When zeta-niobium pentoxide is calculated with r2SCAN, the mean linear CTE at 300 K is 3.8 ×10⁻⁶ K⁻¹, the mean coefficient of linear thermal expansion from 300 to 1000 K is 4.7 ×10⁻⁶ K⁻¹, the coefficient of thermal expansion at 300 K in the full quasiharmonic approximation is 3.8 ×10⁻⁶ K⁻¹, the mode-averaged Grüneisen parameter ⟨γ⟩ at T = 300 K is 0.49, the thermal pressure coefficient at 300 K is 1.2 MPa/K and the zero-point volume expansion is 0.48 % of volume. When Nb2O5 (phase not stated) is measured, the linear thermal expansion coefficient is -2 10⁻⁶/K (ceramic, 298 K, sintered).
When cobalt (Co) in #225 is calculated with r2SCAN, the mean linear CTE at 300 K is 8.5 ×10⁻⁶ K⁻¹, the mean coefficient of linear thermal expansion from 300 to 1000 K is 9.0 ×10⁻⁶ K⁻¹, the coefficient of thermal expansion at 300 K in the full quasiharmonic approximation is 8.9 ×10⁻⁶ K⁻¹, the electronic contribution to the thermal expansion coefficient is -0.1 ×10⁻⁶ K⁻¹, the mode-averaged Grüneisen parameter ⟨γ⟩ at T = 300 K is 1.47 and the thermal pressure coefficient at 300 K is 5.2 MPa/K. When it is measured, the linear thermal expansion coefficient is 12.3 10⁻⁶/K (β (fcc), polycrystal, 293 K, β-phase retained at room temperature). When Co (P63/mmc) is measured, the Grüneisen parameter is 2 (295 K, from tabulated expansion).
When stannite Cu2CdSnSe4 in I-42m is calculated with r2SCAN, the mean linear CTE at 300 K is 9.3 ×10⁻⁶ K⁻¹, the mean coefficient of linear thermal expansion from 300 to 1000 K is 9.8 ×10⁻⁶ K⁻¹, the coefficient of thermal expansion at 300 K in the full quasiharmonic approximation is 9.9 ×10⁻⁶ K⁻¹, the mode-averaged Grüneisen parameter ⟨γ⟩ at T = 300 K is 1.02, the thermal pressure coefficient at 300 K is 1.7 MPa/K and the zero-point volume expansion is 0.42 % of volume.
We ran r2SCAN+rVV10 on strontium selenogallate (SrGa2Se4) in #66 and found that its mean linear CTE at 300 K is 13.6 ×10⁻⁶ K⁻¹, its mean coefficient of linear thermal expansion from 300 to 1000 K is 14.0 ×10⁻⁶ K⁻¹, its coefficient of thermal expansion at 300 K in the full quasiharmonic approximation is 14.6 ×10⁻⁶ K⁻¹, its mode-averaged Grüneisen parameter ⟨γ⟩ at T = 300 K is 0.95, its thermal pressure coefficient at 300 K is 1.4 MPa/K and its zero-point volume expansion is 0.38 % of volume.
We ran r2SCAN on Ba2ZnGe2OS6 in P-421m and found that its mean linear CTE at 300 K is 10.6 ×10⁻⁶ K⁻¹, its mean coefficient of linear thermal expansion from 300 to 1000 K is 11.3 ×10⁻⁶ K⁻¹, its coefficient of thermal expansion at 300 K in the full quasiharmonic approximation is 11.1 ×10⁻⁶ K⁻¹, its mode-averaged Grüneisen parameter ⟨γ⟩ at T = 300 K is 0.98, its thermal pressure coefficient at 300 K is 1.4 MPa/K and its zero-point volume expansion is 0.48 % of volume.
We ran r2SCAN+U on O4V2Zn in #88 and found that its mean linear CTE at 300 K is 5.5 ×10⁻⁶ K⁻¹, its mean coefficient of linear thermal expansion from 300 to 1000 K is 7.0 ×10⁻⁶ K⁻¹, its coefficient of thermal expansion at 300 K in the full quasiharmonic approximation is 5.6 ×10⁻⁶ K⁻¹, its mode-averaged Grüneisen parameter ⟨γ⟩ at T = 300 K is 1.03, its thermal pressure coefficient at 300 K is 3.0 MPa/K and its zero-point volume expansion is 0.73 % of volume.
When Ru2MnGe in Fm-3m is calculated with r2SCAN, the mean linear CTE at 300 K is 8.4 ×10⁻⁶ K⁻¹, the mean coefficient of linear thermal expansion from 300 to 1000 K is 9.0 ×10⁻⁶ K⁻¹, the coefficient of thermal expansion at 300 K in the full quasiharmonic approximation is 8.8 ×10⁻⁶ K⁻¹, the electronic contribution to the thermal expansion coefficient is 0.1 ×10⁻⁶ K⁻¹, the mode-averaged Grüneisen parameter ⟨γ⟩ at T = 300 K is 2.01 and the thermal pressure coefficient at 300 K is 5.9 MPa/K.
When ordered In0.5Al0.5N in #26 is calculated with r2SCAN, the mean linear CTE at 300 K is 3.7 ×10⁻⁶ K⁻¹, the mean coefficient of linear thermal expansion from 300 to 1000 K is 5.3 ×10⁻⁶ K⁻¹, the coefficient of thermal expansion at 300 K in the full quasiharmonic approximation is 3.7 ×10⁻⁶ K⁻¹, the mode-averaged Grüneisen parameter ⟨γ⟩ at T = 300 K is 0.82, the thermal pressure coefficient at 300 K is 1.9 MPa/K and the zero-point volume expansion is 0.70 % of volume.
We ran r2SCAN on Ni3Sn4 in #12 and found that its mean linear CTE at 300 K is 13.7 ×10⁻⁶ K⁻¹, its mean coefficient of linear thermal expansion from 300 to 1000 K is 14.3 ×10⁻⁶ K⁻¹, its coefficient of thermal expansion at 300 K in the full quasiharmonic approximation is 14.9 ×10⁻⁶ K⁻¹, its electronic contribution to the thermal expansion coefficient is 0.1 ×10⁻⁶ K⁻¹, its mode-averaged Grüneisen parameter ⟨γ⟩ at T = 300 K is 1.98 and its thermal pressure coefficient at 300 K is 4.5 MPa/K. Measurements on it find a linear thermal expansion coefficient of 14 10⁻⁶/K.
We ran r2SCAN on PtSSb in #198 and found that its mean linear CTE at 300 K is 8.8 ×10⁻⁶ K⁻¹, its mean coefficient of linear thermal expansion from 300 to 1000 K is 9.3 ×10⁻⁶ K⁻¹, its coefficient of thermal expansion at 300 K in the full quasiharmonic approximation is 9.3 ×10⁻⁶ K⁻¹, its electronic contribution to the thermal expansion coefficient is 0.1 ×10⁻⁶ K⁻¹, its mode-averaged Grüneisen parameter ⟨γ⟩ at T = 300 K is 1.48 and its thermal pressure coefficient at 300 K is 2.9 MPa/K.
We ran r2SCAN+rVV10 on wurtzite InSb in P63mc and found that its mean linear CTE at 300 K is 5.0 ×10⁻⁶ K⁻¹, its mean coefficient of linear thermal expansion from 300 to 1000 K is 5.3 ×10⁻⁶ K⁻¹, its coefficient of thermal expansion at 300 K in the full quasiharmonic approximation is 5.2 ×10⁻⁶ K⁻¹, its mode-averaged Grüneisen parameter ⟨γ⟩ at T = 300 K is 0.59, its thermal pressure coefficient at 300 K is 0.68 MPa/K and its zero-point volume expansion is 0.25 % of volume. Measurements on InSb (F-43m) find a linear thermal expansion coefficient of 5.37 10⁻⁶/K (295 K) and a Grüneisen parameter of 0.5 (298 K).
We ran r2SCAN on AlB2-type niobium diboride and found that its mean linear CTE at 300 K is 6.4 ×10⁻⁶ K⁻¹, its mean coefficient of linear thermal expansion from 300 to 1000 K is 8.1 ×10⁻⁶ K⁻¹, its coefficient of thermal expansion at 300 K in the full quasiharmonic approximation is 6.6 ×10⁻⁶ K⁻¹, its electronic contribution to the thermal expansion coefficient is 0.1 ×10⁻⁶ K⁻¹, its mode-averaged Grüneisen parameter ⟨γ⟩ at T = 300 K is 1.84 and its thermal pressure coefficient at 300 K is 5.5 MPa/K. In experiments on NbB2 (P6/mmm), the linear thermal expansion coefficient is 8 10⁻⁶/K.
When B2V3 in #127 is calculated with r2SCAN, the mean linear CTE at 300 K is 5.3 ×10⁻⁶ K⁻¹, the mean coefficient of linear thermal expansion from 300 to 1000 K is 6.8 ×10⁻⁶ K⁻¹, the coefficient of thermal expansion at 300 K in the full quasiharmonic approximation is 5.4 ×10⁻⁶ K⁻¹, the mode-averaged Grüneisen parameter ⟨γ⟩ at T = 300 K is 1.37, the thermal pressure coefficient at 300 K is 4.2 MPa/K and the zero-point volume expansion is 0.68 % of volume.
When geikielite (magnesium titanate) in #148 is calculated with r2SCAN, the mean linear CTE at 300 K is 8.2 ×10⁻⁶ K⁻¹, the mean coefficient of linear thermal expansion from 300 to 1000 K is 9.9 ×10⁻⁶ K⁻¹, the coefficient of thermal expansion at 300 K in the full quasiharmonic approximation is 8.4 ×10⁻⁶ K⁻¹, the mode-averaged Grüneisen parameter ⟨γ⟩ at T = 300 K is 1.42, the thermal pressure coefficient at 300 K is 4.2 MPa/K and the zero-point volume expansion is 0.89 % of volume. Experimentally, MgTiO3 (R-3) has a linear thermal expansion coefficient of 9.2 10⁻⁶/K (313 to 673 K, commercial dielectric ceramic grade).
When Bi2In4S9 in P-3c1 is calculated with r2SCAN, the mean linear CTE at 300 K is 10.1 ×10⁻⁶ K⁻¹, the mean coefficient of linear thermal expansion from 300 to 1000 K is 10.7 ×10⁻⁶ K⁻¹, the coefficient of thermal expansion at 300 K in the full quasiharmonic approximation is 10.6 ×10⁻⁶ K⁻¹, the mode-averaged Grüneisen parameter ⟨γ⟩ at T = 300 K is 1.41, the thermal pressure coefficient at 300 K is 2.3 MPa/K and the zero-point volume expansion is 0.44 % of volume.
We ran r2SCAN on alpha-manganese sulfide and found that its mean linear CTE at 300 K is 14.6 ×10⁻⁶ K⁻¹, its mean coefficient of linear thermal expansion from 300 to 1000 K is 15.3 ×10⁻⁶ K⁻¹, its coefficient of thermal expansion at 300 K in the full quasiharmonic approximation is 15.7 ×10⁻⁶ K⁻¹, its mode-averaged Grüneisen parameter ⟨γ⟩ at T = 300 K is 1.61, its thermal pressure coefficient at 300 K is 3.6 MPa/K and its zero-point volume expansion is 0.61 % of volume.